Computed values

## AgPdAl2 (Fm-3m)
revPBE results
theoretical energy gap: 0.00 eV

## ZrNiSi2 (P4/mmm), lattice parameters set to TiNiSi2 values
WC results
theoretical energy gap: 0.00 eV

## AgCrS2 (R3m)
LAK results
theoretical energy gap: 1.45 eV

## MgZnO2 (C2), ε_[010] = +1.5%, uniaxial
HSE06@PBE results
theoretical energy gap: 3.66 eV
experimental value: Mg0.5Zn0.5O (alloy): band gap = 4.5 eV (film, metastable solid solution)

## CrS2 (P-3m1), +2.4% uniaxial strain along [1-100]
rev-vdW-DF2 results
theoretical energy gap: 0.00 eV

## YVCoAu (Amm2), at 10 GPa
PBEsol results
theoretical energy gap: 0.00 eV

## GaAlSe3 (Cm)
HSE06@PBE results
theoretical energy gap: 1.36 eV

## MgSnN2 (R3m)
PBEsol0 results
theoretical energy gap: 1.20 eV
experimental value: MgSnN2 (alloy, Fm-3m): band gap = 2.3 eV

## CuAu-ordered CuInTe2 (P-4m2)
B3PW91 results
theoretical energy gap: 0.70 eV
experimental value: CuInTe2 (I-42d): band gap = 1.06 eV

## ZrHfCu2 (Pmma), at 16 GPa
WC results
theoretical energy gap: 0.00 eV

## Ba2ScNbO6 (Pmm2)
r2SCAN results
theoretical energy gap: 1.58 eV

## CaMgMnO4 (Fmm2)
PBE0 results
theoretical energy gap: 3.19 eV

## HfSiO4 (P-3m1)
HSEsol results
theoretical energy gap: 5.39 eV
experimental value: HfSiO4 (amorphous): band gap = 6.0 eV

## SnSiO4 (Pmn2_1)
r2SCAN results
theoretical energy gap: 2.44 eV

## Cd2SeS (Pmn2_1), biaxially strained by +1.5% in the (001) plane, cell otherwise fixed
HSE06@PBE results
theoretical energy gap: 1.39 eV

## CdZn6O7 (R3m), lattice parameters set to MgZn6O7 values
LDA results
remark: doubtful: the gap is so narrow that the bands may be crossed or inverted
theoretical energy gap: 0.13 eV